Q: What does MACE-MPA-0 (machine-learned potential) give for rhombohedral Zn3CdMg3O7 in R3m (+2.4% biaxial strain in the (0001) plane)?
A: The volume is 13.3 Å³ per atom.

Task: estimate the r2SCAN+D3(BJ) result for C2H6Se6 in P21/c.
Answer: volume 18.6 Å³ per atom

Q: What does SevenNet-0 (machine-learned potential) give for trigonal Al5InP2As4 in P3m1 (-1% biaxial strain in the (0001) plane)?
A: The volume is 23.1 Å³ per atom.

Task: estimate the r2SCAN result for C14 Cr2Ti in P63/mmc (at 6 GPa).
Answer: volume 12.9 Å³ per atom
In the lab, Cr2Ti (P63/mmc) at ambient pressure shows a volume of 14.05 Å³/atom (diffraction).

Task: estimate the PBEsol result for hexagonal TiHf3C2S2 in P-6m2.
Answer: volume 14.0 Å³ per atom

Task: estimate the r2SCAN result for tetragonal NbScO4 in I41/amd.
Answer: volume 13.1 Å³ per atom

Q: What does PBEsol give for alpha-VSr2O4 (-1.5% biaxial strain in the (001) plane)?
A: The volume is 12.6 Å³ per atom.
When unstrained VSr2O4 (I4/mmm) is measured, the volume is 13.22 Å³/atom (diffraction).

Task: estimate the r2SCAN+SOC result for tetragonal Zn2WTi5 in I4/mmm.
Answer: volume 16.0 Å³ per atom